Computed values

HoPt₃ (Pm3̄m) by BEEF-vdW → volume 17.7 Å³/atom; vs experiment: volume = 16.78 Å³/atom (diffraction)
alpha-LiZnPO₄ by HSEsol → volume 11.8 Å³/atom; vs experiment: volume = 11.97 Å³/atom (diffraction)
NH6AsO4 (I-42d) by BEEF-vdW → volume 10.0 Å³/atom; vs experiment: volume = 9.53 Å³/atom (diffraction)
BaZnP₂O₇ (P1̄) by HSE06 → volume 13.4 Å³/atom; vs experiment: volume = 13.01 Å³/atom (diffraction)
chalcopyrite CuGaTe₂ by BLYP → volume 30.4 Å³/atom
KInSe₂ (C2/c) by LAK → volume 32.7 Å³/atom; vs experiment: volume = 31.17 Å³/atom (diffraction)
tetragonal AgGaS₂ by optB88-vdW → volume 22.0 Å³/atom; vs experiment: volume = 21.30 Å³/atom (diffraction)
CeTe₃ (Cmcm) by revPBE+D3 → volume 29.0 Å³/atom; vs experiment: CeTe3 (Ama2): volume = 31.13 Å³/atom (diffraction)
pyrochlore KOs₂O₆ by r²SCAN+D3 → volume 14.2 Å³/atom; vs experiment: volume = 14.25 Å³/atom (diffraction)
Na₂ZnGe₂S₆ (Cc) by optB88-vdW → volume 23.3 Å³/atom; vs experiment: volume = 22.68 Å³/atom (293 K, diffraction)
rock-salt MgS (Fm3̄m) by r2SCAN → volume 17.5 Å³/atom; vs experiment: volume = 17.61 Å³/atom (diffraction)
GdAs (Fm3̄m) by r2SCAN → volume 25.5 Å³/atom; vs experiment: volume = 25.08 Å³/atom (diffraction)